PBE run on rocksalt InN (space group Fm-3m, cubic), same cell size and shape as HfN finished: calculated min. direct gap = 1.622 eV [measured: unstrained InN (wurtzite, P63mc): band gap = 0.7 eV (298 K, approximate)]
PBEsol run on Mg2SiO4 (space group P-3m1, trigonal), +1.5% biaxial strain parallel to (10-10) finished: calculated min. direct gap = 4.515 eV [measured: unstrained Mg2SiO4 (forsterite, Pnma): band gap = 8.8 eV]
HSE06@PBE run on CdHgS2 (space group R3m), -1.2% biaxial strain in the (0001) plane finished: calculated min. direct gap = 1.031 eV
LDA+U run on TeSiO4 (space group Cmmm) finished: calculated min. direct gap = 0.798 eV
r2SCAN run on Ca4NaAsO3 (space group P-6m2, hexagonal) finished: calculated min. direct gap = 1.392 eV
SCAN run on CuAu-I ordered InGaAs2 (space group P-4m2) (remark: doubtful: the gap is so narrow that the bands may be crossed or inverted) finished: calculated min. direct gap = 0.093 eV [measured: Ga0.5In0.5As (alloy, F-43m): band gap = 0.75 eV]
PBE+D3(BJ) run on body-centered tetragonal ZnO, +1% biaxial strain in (001), no Poisson relaxation finished: calculated min. direct gap = 0.708 eV [measured: unstrained ZnO (P63mc): band gap = 3.2 eV (300 K)]
PBEsol run on Al3GaSc2N6 (space group Cm, monoclinic), +2% strain along the [001] axis, no transverse cell relaxation finished: calculated min. direct gap = 3.015 eV
HSE06@PBE run on CdCsI2Br (space group Pmmm, orthorhombic), -1.2% uniaxial deformation along [010] finished: calculated min. direct gap = 2.289 eV
HSE06@PBE run on ZrS2, 2D slab, uniaxial ΔL/L0 = +1.2% along the in-plane direction orthogonal to a shortest lattice vector finished: calculated min. direct gap = 2.781 eV
r2SCAN run on Zn8S5Se3 (space group P3m1, trigonal) finished: calculated min. direct gap = 2.029 eV
HSE06@PBE run on B1 BaSe, +1.5% biaxial strain in (001), no Poisson relaxation finished: calculated min. direct gap = 3.008 eV [measured: unstrained BaSe (NaCl structure, Fm-3m): smallest direct gap = 3.66 eV (2 K, at X)]
PBEsol run on Al2ScLaO6 (space group I-42m, tetragonal) finished: calculated min. direct gap = 3.065 eV
r2SCAN run on Sn2ZnMgO6 (space group R3, rhombohedral), same cell size and shape as MgZnGe2O6 finished: calculated min. direct gap = 3.622 eV
GW (G₀W₀@PBE) run on Ti2SiGeN4O2 (space group P1), +1% biaxial strain in the (001) plane finished: calculated min. direct gap = 4.312 eV
HSE06@PBE run on Hf2LaKO6 (space group I-42m, tetragonal) (remark: doubtful) finished: calculated min. direct gap = 6.012 eV
PBE+D3(BJ) run on BiSbTe3 (space group R3m, rhombohedral) (remark: doubtful: the gap is so narrow that the bands may be crossed or inverted) finished: calculated min. direct gap = 0.069 eV
HSE06@PBE run on BiZrBaNaO6 (space group F-43m, cubic) finished: calculated min. direct gap = 2.801 eV
PBE run on MgSiN2 (space group R3m, rhombohedral), -1.5% biaxial strain parallel to (0001) finished: calculated min. direct gap = 1.584 eV [measured: MgSiN2 (Pna21): smallest direct gap = 6.35 eV (film, optical transmittance)]
PBEsol run on Al2GaInSb4 (space group Pm, monoclinic), -0.5% uniaxial deformation along [001] finished: calculated min. direct gap = 0.208 eV
PBEsol run on InS, 2D slab finished: calculated min. direct gap = 2.042 eV
PBEsol run on orthorhombic Ca2Si (space group Pnma), -2% uniaxial strain along [010] finished: calculated min. direct gap = 0.272 eV [measured: unstrained Ca2Si (Pnma): band gap = 0.9 eV (298 K, from conductivity slope or optical absorption edge, not stated which)]
HSE06@PBE run on MoW2S3Se3, 2D slab, uniaxial ΔL/L0 = +3.6% along the in-plane direction orthogonal to a shortest lattice vector finished: calculated min. direct gap = 1.958 eV
HSE06@PBE run on ZrBaO3 (space group Cmmm, orthorhombic), same cell size and shape as PbZrO3 finished: calculated min. direct gap = 5.149 eV [measured: unstrained ZrBaO3 (cubic perovskite, Pm-3m): smallest direct gap = 4.89 eV (UV-visible transmittance)]